First-principles data

Formula, Symmetry, Case, Functional, Remark, Computed VBM–CBM gap [eV], measured
cinnabar (HgS), P3121, -, HSEsol, -, 2.33, band gap = 2.1 eV (red form)
MgHg2, I4/mmm, -, r2SCAN, -, 0.00, "band gap = 0 eV (tI6 (MoSi2), a metal, no gap)"
Ca2ZnP2, Cmc21, -, HSE06, -, 1.71, -
Sc3Pt2Rb3S10, Cm, -, HSE06, -, 1.77, -
YKCs2Br6, Fm-3m, -, DD-r2SCANH with spin-orbit coupling, -, 7.22, -
TmCsO2, R-3m, -, HSE06, 4f levels left out, 3.85, -
Ta3WRe4, Im-3m, -, PBE, -, 0.00, -
BiPb5Ba2, I4/mmm, -, r2SCAN, -, 0.00, -
Rb2PtAs2, Cmcm, -, HSE06, -, 1.36, -
VNbF6, R-3, -, HSE06, -, 1.44, -
NbOsK2O6, P63mc, -, r2SCAN, -, 0.91, -
cubic perovskite MgCsF3, -, -, an optimally tuned hybrid with spin-orbit coupling, -, 11.57, -
BiInSe3, Cmc21, -, r2SCAN+rVV10, -, 1.55, "BiInSe3 (alloy, R-3m): band gap = 0.85 eV (film, optical)"
Co3CuO4, Cmce, -, r2SCAN+U, -, 0.90, -
Cs3SeI, Pnma, -, r2SCAN+rVV10, -, 1.55, -
AlBa2SbO6, Fm-3m, -, r2SCAN, -, 2.30, -
In4SnTeBr4, Imm2, -, HSEsol, -, 0.72, -
CsHSO4, P-1, -, HSE06, -, 7.42, -
NaCu2TaSe4, Ama2, no spin, PBE, -, 1.58, -
CuBiSBr2, Cmcm, -, HSE06, -, 1.16, -
SnMg2Se4, I-4, -, HSE06, -, 2.34, -
EuPO3, P21/c, -, r2SCAN, -, 1.75, -
MoBS3, P-3m1, -, HSE06, -, 1.65, -
PdNa2Se2, Cmc21, -, HSE06, -, 1.56, -
Cu2Mg2Se2S, R3m, -, DD-RSH-CAM with spin-orbit coupling, -, 2.57, -
ThZn2Se4, Cccm, -, HSE06, -, 2.19, -
PdYB4, Cmmm, -, PBE, -, 0.00, -
LuSI, Pmmn, -, HSE06, -, 3.41, -
Cu3Mn5O12, Immm, -, r2SCAN, -, 0.00, -
Th2Ce3O10, R-3m, -, r2SCAN, -, 2.19, -
La3SbTe3, C2, -, HSE06, -, 0.95, -
TaCaBO5, C2/c, -, DD-r2SCANH with spin-orbit coupling, -, 5.93, -